ordered InTe₀.₅S₀.₅ (space group Pmn2₁, no. 31), (110) surface plane, d_slab = 7.8 Å
functional: GGA-PBEsol
calculated minimum vertical band gap: 0.755 eV

2H delafossite AlCuO₂
functional: HSE
calculated minimum vertical band gap: 4.076 eV

ferruccite (NaBF4) (space group Cmcm), (001) surface, 6.9 Å film
functional: GGA-PBE
calculated minimum vertical band gap: 8.134 eV

AsClGe₃S₂Sn (space group Pm, no. 6)
functional: HSE06@PBE
calculated minimum vertical band gap: 1.058 eV

Hf₂Se₆Zr (space group P3̄1m, no. 162), two-dimensional (2D) nanosheet, 4L
functional: PBE0@PBE
calculated minimum vertical band gap: 2.682 eV

AgAlTe₂ (space group I4̄2d, no. 122), (110) surface plane, d_slab = 13.2 Å
functional: HSE06@PBE
calculated minimum vertical band gap: 2.328 eV
experiment: bulk AgAlTe2 (chalcopyrite, I-42d): band gap = 2.2 eV

ordered Li₂S₀.₅Se₀.₅ (space group R3̄m, no. 166), (112̄0) surface plane, d_slab = 10.4 Å
functional: PBE+D4
calculated minimum vertical band gap: 3.157 eV

BP (space group P6₃/mmc, no. 194), two-dimensional (2D) nanosheet, 3L
functional: HSE
calculated minimum vertical band gap: 0.554 eV
experiment: BP (F-43m): smallest direct gap = 4.25 eV (film, photo- and electroreflectance)

AsIn, (110)-oriented slab, ≈9-Å-thick layer
functional: HSE03
calculated minimum vertical band gap: 1.361 eV

SbBr3 (space group C2/m)
functional: HSE
calculated minimum vertical band gap: 2.849 eV

zinc-blende Si₀.₅Ge₀.₅ (space group F4̄3m, no. 216), (110) surface plane, 7.9 Å thick hydrogen-passivated film
functional: vdW-DF-cx
calculated minimum vertical band gap: 1.333 eV

zinc-blende CdSe (space group F-43m), (110) surface, 4.3 Å film
functional: HSE06@PBE
calculated minimum vertical band gap: 2.668 eV
experiment: bulk CdSe (sphalerite, F-43m): band gap = 1.7 eV (300 K, direct)